AgGaTe2 [I-42d] was studied in HSEsol, where its mean atomic volume equals 29.7 A^3/atom. Experimentally, it has a volume of 29.51 Å³/atom (diffraction).